MN15 predicts that C22H18Cl2N2Pd (P-1, No. 2) (under 6 GPa pressure) has a computed energy gap of 5.26 eV.
DFT (r2SCAN) gives HfMnCoPt (Pmmm) (+0.5% biaxial strain in the (001) plane) a net magnetization of 1.00 μB per atom.
WC predicts that molybdenum dioxide (Pa-3, No. 205) has a net magnetization of 0.61 μB per atom.
DFT (PBEsol) gives Au2MnF6 (C2/m) a formation energy per atom of -1.42 eV/atom.
DFT-LDA predicts that Ge1 Sn1 (C2/m, No. 12) (under biaxial strain of -3.6% in the (010) plane) (remark: doubtful) has an avg. Fermi velocity v_F of 9.295 10⁵ m/s.
DFT (r2SCAN) predicts that Co1 Pt1 Si2 (P2_1, No. 4) has a computed energy gap of 0.00 eV.
As measured, Ag1 Pt3 (Pm-3m) has a volume of 14.83 Å³/atom (diffraction). hybrid DFT (HSE06) gives Ag1 Pt3 (Pmm2, No. 25) a cell volume per atom of 15.6 Å³/atom.
DFT (r2SCAN) gives Cr1 P1 Te3 (C2/m, No. 12) a net magnetization of 0.54 μB per atom.
When ZrSe3 (P21/m) is measured, the volume is 23.89 Å³/atom (diffraction). HSE06+D3 gives zirconium triselenide (P2_1/m, No. 11) a cell volume per atom of 24.2 Å³/atom.
PET-OMAD-S (machine-learned potential) gives Al3 In5 P4 Sb4 (R3m, No. 160) a cell volume per atom of 27.7 Å³/atom.
LAK predicts that Cd1 Mg1 S4 Zn2 (R3m, No. 160) has an electron effective mass of 0.23 mₑ.
r2SCAN+D3(BJ) gives C3H3BrN2O3 (P21/m) (-0.5% biaxial strain in the (001) plane) (remark: doubtful) an orientationally averaged effective hole mass (harmonic average) of 2.758 mₑ.